{"formula": "WHI2", "sg": "Cmcm", "xc": "r²SCAN+U+rVV10", "formation energy [eV/atom]": 0.0}
{"formula": "RbOH·4H2O", "sg": "Imm2", "xc": "r²SCAN+rVV10", "density [g/cm³]": 2.03, "energy above competing phases [meV/atom]": 4, "cohesive energy [eV/atom]": 3.58}
{"formula": "TaNaN2", "sg": "R-3m", "xc": "r²SCAN", "volume [Å³/atom]": 12}
{"formula": "Hf2Ca2Ge2O", "sg": "I4/mmm", "xc": "r²SCAN", "volume [Å³/atom]": 21}
{"formula": "cuprous selenocyanate", "sg": "P63mc", "xc": "r²SCAN", "formation energy [eV/atom]": 0.3}
{"formula": "CrCl2", "sg": "P4/mbm", "case": "double counting: following, kelvin: 600", "xc": "PBEsol+DMFT at 600 K, paramagnetic", "gap of the paramagnet by DMFT [eV]": 1.7, "paramagnet's largest lasting local moment along one axis by DMFT [μB]": 4.0, "largest instantaneous local moment along one axis by DMFT [μB]": 4.03}
{"formula": "Ga4IrNiSc", "sg": "P4/mmm", "xc": "r²SCAN", "volume [Å³/atom]": 15}
{"formula": "W4MnB5", "sg": "Cmcm", "xc": "r²SCAN", "density [g/cm³]": 14.02, "energy above competing phases [meV/atom]": 16, "cohesive energy [eV/atom]": 6.99, "states at Fermi level [per eV per atom]": 0.35}
{"formula": "CsRb3Cl4", "sg": "Im-3m", "xc": "r²SCAN+rVV10", "magnetic moment [μB/atom]": 0.0}
{"formula": "FeO2H2F", "sg": "Cc", "xc": "a study of an altermagnet's splitting in HSE06 (with r²SCAN's k-mesh correction)", "mean altermagnetic splitting in HSE06 [eV]": 0.049}
{"formula": "CrMnRbSe2", "sg": "I-4m2", "xc": "r²SCAN", "volume [Å³/atom]": 25}
{"formula": "Ge2P2S6", "sg": "P21/c", "xc": "r²SCAN+D4", "remark": "the crystal is unstable", "energy given off on taking up O2 [eV per molecule]": 6.49}
{"formula": "Pd3Ho2Sb2", "sg": "Pn-3m", "xc": "r²SCAN", "volume [Å³/atom]": 21}
{"formula": "Cu3Os2Ru4", "sg": "P-3m1", "xc": "GGA-PBE", "magnetic moment [μB/atom]": 0.0}
{"formula": "MnBr2", "sg": "P2/m", "expt.": "MnBr2 (P-3m1): formation enthalpy -92 kcal/mol (298 K, from Mn(s) and liquid Br2, evaluated from literature data)", "xc": "r²SCAN+rVV10", "formation energy [eV/atom]": -1.2}
{"formula": "chalcopyrite cadmium germanium diphosphide", "expt.": "band gap 1.8 eV", "xc": "r²SCANh", "calculated band gap [eV]": 1.8}
{"formula": "V2NaF7", "sg": "Imma", "xc": "r²SCAN+U+rVV10", "formation energy [eV/atom]": -3.1}
{"formula": "cupric metaphosphate", "sg": "I4122", "xc": "GGA-PBE", "magnetic moment [μB/atom]": 0.1}
{"formula": "Na3B5O9", "sg": "C2", "xc": "r²SCAN", "magnetic moment [μB/atom]": 0.0}
{"formula": "Be4FeNb", "sg": "Cmmm", "case": "without spin polarization", "xc": "r²SCAN", "formation energy [eV/atom]": -0.1}
{"formula": "BiRhMn", "sg": "F-43m", "xc": "r²SCAN", "density [g/cm³]": 9.93, "cohesive energy [eV/atom]": 3.85, "states at Fermi level [per eV per atom]": 0.548}
{"formula": "Pd2Mg3Y12", "sg": "I4/mmm", "xc": "r²SCAN", "density [g/cm³]": 4.55, "cohesive energy [eV/atom]": 3.91, "states at Fermi level [per eV per atom]": 0.91}
{"formula": "ZnNiMnO4", "sg": "Imma", "xc": "GGA-PBE", "density [g/cm³]": 5.57, "energy above competing phases [meV/atom]": 9, "cohesive energy [eV/atom]": 4.55, "states at Fermi level [per eV per atom]": 0.06}
{"formula": "ScAc2LuO6", "sg": "P21/m", "xc": "HSE", "volume [Å³/atom]": 15}